First-principles data

With DFT-PBEsol, we obtain for a (100) slab of H₄KMgRb (No. 107) (10.1 Å thick) a calculated band gap of 2.61 eV.

Calculations on chalcopyrite-type GeP₂Zn with DFT-HSE06 yield a calculated band gap of 1.93 eV. Experiment gives it a band gap of 2.0 eV (single crystal, absorption edge and electroreflectance).

Calculations on Au₂InSb (No. 8) with DFT-PBEsol yield a calculated band gap of 0.00 eV.

Calculations on BaC₂F₂O₆Pb₂ (No. 166) with BEEF-vdW yield a calculated band gap of 4.37 eV.

With DFT (LDA), we obtain for MnSi₂ (No. 139) a calculated band gap of 0.00 eV.

With HSEsol, we obtain for a (010) slab of Ga₃La (No. 12) (10.6 Å thick) a calculated band gap of 0.00 eV.

With DFT-r2SCAN, we obtain for the (110) surface of TiNb2Mo3 (P4/mmm) (4.5 Å film) a calculated band gap of 0.00 eV.

Calculations on RbKCaH4 (I4mm) with DFT-HSE06 yield a calculated band gap of 4.51 eV.